At the WC level, ZrNb2N3 (space group C2/m) shows a density of states within about 0.4 eV of the Fermi level of 0.415 states/eV per atom. At the PBEsol level, InAlO3 (space group R3c) shows a computed smallest direct gap of 2.395 eV. At the r²SCAN level, KBBF (KBe2BO3F2) ((0001) in-plane biaxial strain of -2.25%) shows an electron effective mass of 0.59 m_e. According to MACE-MPA-0 (machine-learned potential), Cs2Pb2Cl3Br3 (space group Cm) has a formation energy of -1.55 eV/atom. At the PBEsol level, ordered Hg0.5Zn0.5Se0.5Te0.5 (space group P2) ((001) in-plane biaxial strain of -3%) shows an energy relative to the unstrained cell of 9.905 meV/atom and a mean in-plane stress, positive in tension of -2.116 GPa. According to PBE+D3(BJ), TiVI6 (space group P-31m) (uniaxial strain ε = +0.5% along [0001]) has a density of states within about 0.2 eV of the Fermi level of 0.540 states/eV per atom, a spin polarisation near the Fermi level of 53.63 %, a largest spin moment on one atom of 2.138 μB, an energy relative to the unstrained cell of 0.106 meV/atom and a uniaxial stress, positive in tension of 0.241 GPa. At the PET-MAD-S 1.6 (machine-learned potential) level, ordered Mg0.625Cd0.375Se (space group P222) shows a volume of 27.2 Å³/atom. According to PET-OMAD-S (machine-learned potential), TiNi (space group P4/nmm) (+1% biaxial strain in the (001) plane) has a volume of 13.2 Å³/atom. Experiment gives unstrained TiNi (P21/m) a volume of 13.73 Å³/atom (diffraction). According to PBE, PtNi3Si4 (space group Pm) (-0.5% biaxial strain in the (001) plane) has a volume of 13.0 Å³/atom. At the PBE level, tetragonal PbTiO3 (space group P4mm) (at 4 GPa) (remark: doubtful) shows a lattice constant c of 4.184 Å. When PbTiO3 (tetragonal perovskite, P4mm) at ambient pressure is measured, a = 3.895, c = 4.146 Å (298 K). According to PBE, AgO2 (space group Cmcm) has a density of states within about 0.2 eV of the Fermi level of 0.686 states/eV per atom. At the PET-OMat-S (machine-learned potential) level, Ta2WPtSi4 (space group Pm) shows a formation energy of -0.22 eV/atom. According to PET-OMat-S (machine-learned potential), ordered GaP0.5As0.25Sb0.25 (space group Amm2) has a shear modulus (Hill average) of 38.25 GPa, a Young's modulus (Hill average) of 94.44 GPa, a Poisson's ratio (Hill average) of 0.235, a Vickers hardness (empirical estimate) of 5.775 GPa, a longitudinal speed of sound in a polycrystal of 4.849 km/s and a transverse speed of sound in a polycrystal of 2.855 km/s. At the PBEsol level, CsGaRe2O6 (space group P4/mmm) shows a formation energy of -1.37 eV/atom. According to PBEsol, Ga2AlSbAs2 (space group P3m1) (uniaxial [11-20] strain of -3%, laterally clamped) has an energy relative to the unstrained cell of 8.147 meV/atom and a uniaxial stress, positive in tension of -3.578 GPa. At the PW91 level, W3MoS4Se4 (space group Cm) (+0.8% biaxial strain in the (100) plane) shows a computed smallest direct gap of 1.380 eV. According to PBE+U, Na6FeB4O10 (space group P-1) has a lattice constant a of 3.860 Å, a lattice constant b of 7.734 Å and a lattice constant c of 10.36 Å. According to LDA, Sc2InN3 (space group P-3m1) has a computed band gap of 0.92 eV. At the PBEsol+D3(BJ) level, CdAs2 (space group I4122) (+2% (001) biaxial strain, out-of-plane dimension fixed) shows an energy relative to the unstrained cell of 5.432 meV/atom and a mean in-plane stress, positive in tension of 1.872 GPa. At the PBE level, ordered AlAs0.5Sb0.5 (space group R3m) ((0001) in-plane biaxial strain of +1.6%) shows a strain normal to the (0001) plane of -0.776 %. At the PBE level, Ga3PAs2 (space group I-4m2) shows a volume of 22.7 Å³/atom. According to PBE+D3, an isolated sheet of CdF2 (+3.2% uniaxial strain along the shortest lattice vector) has an electron affinity of 4.97 eV. At the MACE-MPA-0 (machine-learned potential) level, Ti2W2Cu (space group Cm) (uniaxial strain ε = +2% along [010]) shows an energy relative to the unstrained cell of 2.309 meV/atom and a uniaxial stress, positive in tension of 2.396 GPa. According to HSE06, Sc2ZrGeO7 (space group Cmc21) has a computed band gap of 3.45 eV.